Task: estimate the PBEsol result for Sc8AsPBi6 [Immm] (+1% biaxial strain in the (100) plane, other dimensions held).
Answer: theoretical bandgap energy 0.00 eV

Q: What does GAM give for Al<sub>4</sub>In<sub>3</sub>AsP<sub>6</sub> [R3m]?
A: The hole effective mass (harmonic mean over directions) is 0.284 m₀.

In the lab, CF4 (C2/c) shows a volume of 13.32 Å³/atom (diffraction).
Q: What does CHGNet 0.3.0+D3(BJ) (machine-learned potential) give for α-perfluoromethane?
A: The cell volume per atom is 13.1 Å3/atom.

Task: estimate the rev-vdW-DF2 result for ZrSn3S7Te [P3m1] (-0.8% uniaxial strain along [1-100]).
Answer: cell volume per atom 23.9 Å3/atom

Q: What does r2SCAN give for PdSnSe4 [P21/c] (remark: doubtful: it includes the strain energy of another functional's geometry)?
A: The formation energy per atom is -0.22 eV atom⁻¹.

Task: estimate the rVV10 result for COTe [R3m] (uniaxial [11-20] strain of +2%).
Answer: cell volume per atom 26.5 Å3/atom

Task: estimate the B3LYP result for KAgHgS2 [C2/m] (+3% biaxial strain in the (010) plane).
Answer: theoretical bandgap energy 1.51 eV

Q: What does PBEsol give for In<sub>3</sub>Hg<sub>2</sub>Li<sub>3</sub>Se<sub>8</sub> [P-4]?
A: The hole effective mass (harmonic mean over directions) is 0.335 m₀, the Hill-averaged shear modulus G<sub>H</sub> is 13.18 GPa, the Young's modulus (Voigt–Reuss–Hill average) is 35.32 GPa, the elastic stiffness coefficient c<sub>11</sub> is 45.63 GPa and the elastic stiffness coefficient c<sub>12</sub> is 30.41 GPa.

Q: What does PBEsol give for Sc<sub>3</sub>BiO<sub>6</sub> [R-3]?
A: The theoretical bandgap energy is 2.90 eV.

Q: What does PBEsol give for ThCr2Si2-type Rh<sub>2</sub>BaAs<sub>2</sub>?
A: The density of states N(E) averaged over approximately E<sub>F</sub> ± 0.2 eV is 0.640 states/eV per atom.

Task: estimate the HSE06 result for ZnPd<sub>4</sub>Co [P4/mmm] (under 12 GPa pressure).
Answer: theoretical bandgap energy 0.00 eV

Task: estimate the PBEsol result for HgLi<sub>2</sub>SiSSe<sub>3</sub> [Cm] (remark: doubtful).
Answer: hole effective mass (harmonic mean over directions) 1.053 m₀

Q: What does HSE06 give for Al<sub>2</sub>ZnNi<sub>5</sub> [Cmmm]?
A: The theoretical bandgap energy is 0.00 eV.

Task: estimate the PBEsol result for Sn<sub>2</sub>MgPbS<sub>4</sub> [Cmmm].
Answer: bulk modulus K 64 GPa

Task: estimate the SevenNet-l3i5 (machine-learned potential) result for SnPd<sub>2</sub>SrP [I4mm].
Answer: cell volume per atom 21.1 Å3/atom

Task: estimate the PBEsol result for cerium fluorosulfide [P6<sub>3</sub>/mmc].
Answer: spin polarization P close to the Fermi level 96.81 % and maximum site-projected spin moment 0.922 Bohr magnetons

Task: estimate the r2SCAN result for Ni<sub>3</sub>Nb [P2<sub>1</sub>/m].
Answer: density 9.271 g/cm^3, average nearest-neighbour interatomic distance 2.525 Å, cell length a 4.501 Å, length of lattice vector b 5.078 Å, cell parameter along the c axis 8.584 Å and β (conventional cell) 100.8 °

Task: estimate the evGW0@r2SCAN result for ferrocene (C<sub>10</sub>H<sub>10</sub>Fe) [P2<sub>1</sub>/c] (under 2 GPa pressure).
Answer: theoretical smallest direct gap 4.974 eV

Task: estimate the PBEsol result for ordered Ga<sub>0.875</sub>Al<sub>0.125</sub>N [Cm] (under 4 GPa pressure).
Answer: cell volume per atom 11.0 Å3/atom

Q: What does r2SCAN give for Au<sub>3</sub>Cu<sub>3</sub>Pd<sub>2</sub> [P2/m]?
A: The cell volume per atom is 14.9 Å3/atom.

Task: estimate the r2SCAN result for Ni2AlIn [Pmma] (+1.2% shear strain between [010] and [100]).
Answer: density of states N(E) averaged over approximately E<sub>F</sub> ± 0.4 eV 0.436 states/eV per atom, elastic strain energy 0.359 meV/atom and shear stress 0.632 GPa

Task: estimate the HISS result for Pt<sub>6</sub>TiY [P4/mmm].
Answer: cell volume per atom 15.8 Å3/atom

Task: estimate the r2SCAN+D3(BJ) result for C<sub>7</sub>H<sub>4</sub>Br<sub>2</sub>O [P2<sub>1</sub>/m].
Answer: cell length a 3.985 Å, length of lattice vector b 14.76 Å, cell parameter along the c axis 6.049 Å, density 2.468 g/cm^3, average nearest-neighbour interatomic distance 1.262 Å and β (conventional cell) 93.98 °

Q: What does r2SCAN give for americium(IV) oxide [Fm-3m] (+1.5% biaxial strain parallel to (001)) (remark: without LO-TO splitting)?
A: The highest optical phonon frequency at Γ is 452 1/cm.

Task: estimate the HSE12s result for TiSc<sub>2</sub>N<sub>3</sub> [Cmmm].
Answer: density of states N(E) averaged over approximately E<sub>F</sub> ± 0.4 eV 0.178 states/eV per atom

Task: estimate the PBEsol result for Mg4CdSnS6 [P2/m].
Answer: bulk modulus K 75 GPa

Q: What does DD-RSH-CAM give for K<sub>3</sub>AsP<sub>2</sub> [C2/c]?
A: The theoretical bandgap energy is 1.53 eV.

Task: estimate the HSE06+D3 result for C3H12AlN [R3m] (at 1 GPa) (remark: doubtful: two programs disagree under rVV10).
Answer: CBM effective mass 1.66 m₀

Task: estimate the PET-OMat-S (machine-learned potential) result for Sn<sub>2</sub>Au<sub>2</sub>CuAg [Immm] (uniaxial [100] strain of -1%).
Answer: cell volume per atom 19.8 Å3/atom

When unstrained GeO2 (rutile, P42/mnm) is measured, the band gap is 4.68 eV (10 K, optical absorption).
Q: What does PBEsol give for rutile GeO2 [P42/mnm] (+1% uniaxial strain along [100])?
A: The theoretical smallest direct gap is 1.549 eV.

Task: estimate the PBEsol+DMFT result for Al<sub>2</sub>NiIr<sub>2</sub>CoHf<sub>2</sub> [P-4m2].
Answer: maximum long-time d-shell magnetic moment in the paramagnetic phase 0.728 Bohr magnetons, largest instantaneous d-shell moment m<sub>inst</sub> 1.528 Bohr magnetons and quasiparticle mass enhancement 1.837

Task: estimate the LDA result for Pd<sub>2</sub>RhFe [P4/mmm] (uud state).
Answer: density of states N(E) averaged over approximately E<sub>F</sub> ± 0.4 eV 1.142 states/eV per atom, spin polarization P close to the Fermi level -1.35 % and maximum site-projected spin moment 3.105 Bohr magnetons